According to r2SCANh, KAgB2H8 (P3m1) has a calculated VBM–CBM gap of 4.2 eV.

According to PBE, tetragonal SrNi2As2 (I4/mmm) (at 1.5 GPa) has a density of states within about 0.2 eV of the Fermi energy of 0.567 states/eV per atom.

According to PBEsol, Lu4As3P (Pm-3m) has a ΔE_f of -1.5 eV atom⁻¹.

According to PBEsol, hexagonal aurous chloride (P63mc) has a volume per atom of 22 Å^3/atom.

According to PBE, SiGe (R-3m) has a unit cell dimension a of 3.961 Å, a c-axis lattice parameter of 19.42 Å, a ρ_calc of 3.801 g/cm3, a mean NN distance of 2.416 Å and a minimum nearest-neighbour distance for Si of 2.406 Å.

According to PBE, double perovskite Ba2MnMoO6 has a ρ_calc of 6.259 g/cm3, a mean NN distance of 2.163 Å and a unit cell dimension a of 8.211 Å. Experimentally, Ba2MnMoO6 (Fm-3m) has a = 8.168 Å (295 K, neutron powder diffraction).

According to PBE, Ti2Nb3MoN6 (Cm) has a volume per atom of 10 Å^3/atom.

According to PBE, orthorhombic TaTiN2 (Imm2) has a maximum first-shell Ta–neighbour separation r_max of 2.195 Å.

According to PBE+D3(BJ), trigonal AlB3N3P (P3m1) has a volume per atom of 8 Å^3/atom.

According to PBE, HfZrN (Cmmm) has a ΔE_f of -1.3 eV atom⁻¹.

At the PET-OMat-S (machine-learned potential) level, tetragonal FePdNi6 (P4/mmm) shows an elastic stiffness constant C44 of 117.5 GPa, a Poisson's ratio (Hill) of 0.300, a speed of sound (longitudinal, polycrystalline) of 5.700 km s⁻¹, a S-wave velocity of the polycrystalline material of 3.049 km s⁻¹ and a Θ_D (elastic) of 449.2 K.

At the PBE level, orthorhombic TiZr (Pmmn) shows a calculated VBM–CBM gap of 0.0 eV.

At the PET-OMat-S (machine-learned potential) level, monoclinic Pd3Cd4 (C2/m) shows a bulk modulus B_0 of 31 GPa.

At the PBEsol level, rhombohedral sodium metabismuthate (R-3c) shows a ΔE_f of -1.1 eV atom⁻¹.

According to PBEsol, tetragonal La2ScAlO6 (P4/mmm) (remark: without LO-TO splitting) has a highest phonon wavenumber at q = 0 (without LO–TO splitting) of 785 cm-1.

At the PBE level, CsReSe4 (I41/amd) (remark: doubtful) shows an average high-frequency dielectric constant of 6.492 and a long-wavelength refractive index n_∞ averaged over polarisation directions of 2.548.

According to PBEsol, delafossite copper tantalum nitride (R-3m) has a hole effective mass m_h* harmonically averaged over directions of 0.314 mₑ.

According to PBEsol, tetragonal Hf3NbO8 (P-4m2) has a ΔE_f of -3.3 eV atom⁻¹.

At the PBE level, orthorhombic VMo2IrO8 (Imm2) (at 10 GPa) shows a calculated VBM–CBM gap of 0.0 eV.

According to PBEsol, monoclinic AuCuIn2O4 (C2/m) (-2.4% uniaxial strain along [100], other dimensions held) has a CBM effective mass of 0.63 mₑ.

At the PBEsol level, cubic dititanium carbide (Fd-3m) (+1.6% biaxial strain in the (110) plane) shows a ρ_calc of 4.478 g/cm3, a mean NN distance of 2.095 Å, a shortest C–neighbor distance in the first coordination shell of 2.090 Å, a maximum first-shell C–neighbour separation r_max of 2.107 Å and a strain along the (110) plane normal of -0.848 %.

At the GFN1-xTB (tight binding) level, cubic LiAg7 (Fm-3m) (on the lattice of LiPd7) shows a speed of sound (longitudinal, polycrystalline) of 5.601 km s⁻¹, a S-wave velocity of the polycrystalline material of 2.361 km s⁻¹ and a Θ_D (elastic) of 319.9 K.

According to PBE, cubic caesium lead fluoride has a volume per atom of 24 Å^3/atom. As measured, it has a volume of 22.12 Å³/atom (diffraction).

According to PBEsol, TiWO4 (I-4m2) has a volume per atom of 11 Å^3/atom.